Calculated properties

At the r2SCAN level, La3In2Ga3O12 in Ia-3d shows a K$_0$ of 149 GPa.
According to HSE06, AlAs$_3$Ca$_3$ in Pnma has a calculated lowest direct bandgap of 1.35 eV.
At the r2SCAN+rVV10 level, hexagonal NTa$_2$ in P$\bar{3}$1m shows a net magnetic moment μ of 0.00 μB per atom.
According to r2SCAN+rVV10, N$_4$PdSr$_8$ in R$\bar{3}$m has a volume of 27.6 Å³/atom.
At the r2SCAN+rVV10 level, AgZnGaS3 in Cm shows a calculated density of 4.56 g/cm^3, a decomposition energy ΔE$_d$ (compound minus competing phases) of 22 meV atom⁻¹ and an E$_{coh}$ of 3.57 eV atom⁻¹.
According to r2SCAN, the (0 0 1) face of Mg$_2$OS in Pmmn has a surface energy σ of 0.66 J/m².
At the r2SCAN level, GdNbRu$_2$ in P4/mmm shows a calculated density of 10.51 g/cm^3, a decomposition energy ΔE$_d$ (compound minus competing phases) of -6 meV atom⁻¹, an E$_{coh}$ of 6.07 eV atom⁻¹ and a DOS at the Fermi level of 0.42 per eV per atom.
According to G0W0 from r2SCAN, Al$_5$C$_3$N in P6$_3$/mmc has a calculated direct bandgap E$_g$,dir (G0W0 with SOC) of 3.39 eV and a calculated difference between the direct and fundamental band gaps (G0W0+SOC) of 0.74 eV.
At the PBEsol+DMFT at 600 K with no U on the anions level, Fe7Si4O16 in P21/c (remark: with a gap that is probably too wide) shows a threshold energy hν for an absorption coefficient of 5 per μm (insulator, DMFT) of 4.6 eV, an absorption coefficient at a wavelength of 633 nm from dynamical mean-field theory of 0.0 per μm, a DMFT-calculated reflectivity R at λ = 633 nm of 9 %, an E$_g$ (paramagnetic, DMFT optics) of 2.5 eV and a solar absorptance α$_s$ of the 200 nm insulating film (DMFT) of 0.00 %.
At the r2SCAN+rVV10 level, La$_3$SrTe$_4$ in R$\bar{3}$m (anion: Te) shows a ΔE$_{hydrolysis}$ (to H$_2$Te) of 0.12 eV per H₂O.
At the r2SCAN level, BNOSr in P2$_1$/c shows a heat of formation of -2.18 eV atom⁻¹.
According to r2SCAN+rVV10, LiO$_6$ReSr$_2$ in I4/m has a calculated lowest direct bandgap of 2.33 eV.
According to perturbation theory (r2SCAN), AuNa$_2$Sb in Cmcm has an ε$_{inf}$ specified in the AMSET settings of 13.1.
According to G0W0 from r2SCAN (with r2SCAN's spin-orbit coupling added), GeTe$_6$Ti in C2/m has a calculated direct bandgap E$_g$,dir (G0W0 with SOC) of 0.71 eV and a calculated difference between the direct and fundamental band gaps (G0W0+SOC) of 0.12 eV.
At the r2SCAN, quasi-harmonic to first order level, Ti4InC2 in Cmcm shows a direction-averaged linear expansion coefficient α$_L$(300 K) computed with the r2SCAN functional of 7.4 10⁻⁶/K, a mean α$_L$ (r²SCAN, 300–1000 K) of 8.55 10⁻⁶/K, a r2SCAN-calculated mean Grüneisen constant at room temperature of 1.45 and a r2SCAN thermal pressure coefficient at room temperature of 3.54 MPa/K.
At the r2SCAN+U level, Ca$_3$Fe$_2$Hf$_2$O$_{12}$Si in I4$_1$/acd shows a heat of formation of -3.15 eV atom⁻¹.
According to r2SCAN+rVV10, AgGa3As2Se2 in P-4m2 has a heat of formation of -0.46 eV atom⁻¹.
At the r2SCAN level, Rh in Pm$\bar{3}$m shows a K$_0$ of 204 GPa. Measurements on Rh (Fm-3m) find a bulk modulus of 251 GPa (powder, 295 K, X-ray diffraction in a diamond anvil cell).
At the r2SCAN level, Cl$_4$MnNa$_2$ in Pbam shows a modulus of rigidity (G) of 14 GPa and an E-modulus of 36 GPa.
According to r2SCAN, the (1 1 0) face of Heusler Co$_2$FeGe has a work function φ of 4.74 eV.
At the r2SCAN level, ordered CdSn$_{0.5}$Ge$_{0.5}$P$_2$ in I$\bar{4}$ shows a net magnetic moment μ of 0.00 μB per atom.
According to r2SCAN+rVV10, Al$_5$Li$_5$Sr$_2$ in Pmmm has a calculated density of 2.17 g/cm^3, a decomposition energy ΔE$_d$ (compound minus competing phases) of 95 meV atom⁻¹, an E$_{coh}$ of 2.67 eV atom⁻¹ and a DOS at the Fermi level of 0.35 per eV per atom.
According to r2SCAN, Au$_2$Mg$_3$Tm in P$\bar{6}$2m has a modulus of rigidity (G) of 31 GPa and an E-modulus of 80 GPa.
At the r2SCAN level, In$_5$O$_{12}$Y$_3$ in Ia$\bar{3}$d shows a volume of 13.7 Å³/atom.
At the r2SCAN level, Mn5FeCo4 in P4/mmm (remark: the magnetic order is undecided) shows a maximum local magnetic moment of 3.22 μB, a saturation magnetisation μ_0M_s of 1.78 T, an unsigned degree of spin polarisation at E$_F$ of 65 % and a min(E$_{non}$-FM) − E$_{FM}$ of -1 meV per magnetic atom.
At the r2SCAN level, Sr2Bi2O5 in P21/m shows a net magnetic moment μ of 0.00 μB per atom.
At the r2SCAN level, Al$_{16}$Ni$_3$Y$_4$ in P4/mmm shows a heat of formation of -0.51 eV atom⁻¹.
According to Boltzmann equation in r2SCAN+rVV10, Pr₂PbS₄ in I4̄2d has an off-diagonal fraction κ$_{OD}$/κ$_L$ at room temperature (BTE, r2SCAN) of 22.62 %, a ratio of κ$_L$ in the most conductive direction to that in the least conductive at room temperature (Boltzmann transport, r²SCAN) of 1.00, a 300 K lattice thermal conductivity (LTC) in the lowest-κ direction from r2SCAN Boltzmann transport calculations of 1.16 W/(m K), an average relative linewidth ⟨Γ/ω⟩ at room temperature from the r2SCAN phonon Boltzmann equation of 3.85 % and an average κ$_{lat}$ (r2SCAN+vdW, 300 K) of 1.16 W/(m K).
At the r2SCAN level, the (0 1 0) face of Cd$_6$Mg$_5$ in Cmmm shows a work function φ of 3.89 eV.
At the r2SCAN+rVV10 level, Li2Zn2W2O9 in P-3c1 shows a K$_0$ of 108 GPa.
According to r2SCAN+rVV10, AgSr₈N₄ in R3̄m has a K$_0$ of 32 GPa.
At the HSE06 level, Al$_2$O$_6$Sr$_3$ in P2$_1$ shows a heat of formation of -2.98 eV atom⁻¹. Experimentally, Al2O6Sr3 (Pa-3) has a formation enthalpy of -844.79 kcal/mol, or -3.3303 eV/atom (298 K).